Computed values

tetragonal CaHf2O6Sr in P4/mmm, tetragonal was studied in r²SCAN (remark: doubtful), where its volume equals 13.7 Å³ per atom.

trigonal AgPtRu2 in P3m1, trigonal (-1.5% isotropic strain within the (0001) plane) was studied in PET-MAD-S 1.6 (machine-learned potential), where its volume equals 14.5 Å³ per atom.

Within SevenNet-0 (machine-learned potential), rhombohedral Al3As5Ga2 in R3m, rhombohedral is found to have a volume of 23.6 Å³ per atom.

Within r2SCAN+D3(BJ), orthorhombic MoNbSe8W2 in Pmm2, orthorhombic (+1.5% isotropic strain within the (010) plane) is found to have a volume of 21.3 Å³ per atom.

Within GGA-PBEsol, SrTiO3 in P4mm is found to have a volume of 11.8 Å³ per atom. Measurements on SrTiO3 (Pm-3m) find a volume of 11.91 Å³/atom (diffraction).

Within r²SCAN, orthorhombic N4Ta3W in Imm2, orthorhombic (-1% isotropic strain within the (010) plane) is found to have a volume of 10.5 Å³ per atom.

Within EAM (force field), Fe5Co4Ni in P4/mmm is found to have a volume of 11.4 Å³ per atom.

tetragonal Cl6KTeTl in P4_2/mmc, tetragonal (external pressure of 4.5 GPa) was studied in PET-OMat-S (machine-learned potential), where its volume equals 25.4 Å³ per atom.

orthorhombic Mo2Ta in Fmmm, orthorhombic (+0.75% isotropic strain within the (001) plane) was studied in EAM (force field), where its volume equals 16.4 Å³ per atom.

Within GGA-PBEsol, monoclinic GeLi2MgO4 in C2/m, monoclinic is found to have a volume of 8.8 Å³ per atom.

ZrTi3Si3Ge in Pm (+1.6% biaxial strain in the (001) plane) was studied in GGA-PBE, where its volume equals 16.4 Å³ per atom.

zinc-blende SiSn was studied in GGA-PBEsol, where its volume equals 26.9 Å³ per atom.

orthorhombic HfO4Zr in Pmmn, orthorhombic (uniaxially strained by -1% along [100]) was studied in SevenNet-0 (machine-learned potential), where its volume equals 11.5 Å³ per atom.

Within GGA-PBE, Sb in P6/mmm (at 1 GPa) is found to have a volume of 28.7 Å³ per atom. Experimentally, Sb (R-3m) at ambient pressure has a volume of 30.20 Å³/atom (diffraction).

monoclinic CN2Nb2Ta in C2, monoclinic was studied in LDA, where its volume equals 10.7 Å³ per atom.

Within r²SCAN, monoclinic Be2Cd2SeTe3 in C2, monoclinic is found to have a volume of 26.6 Å³ per atom.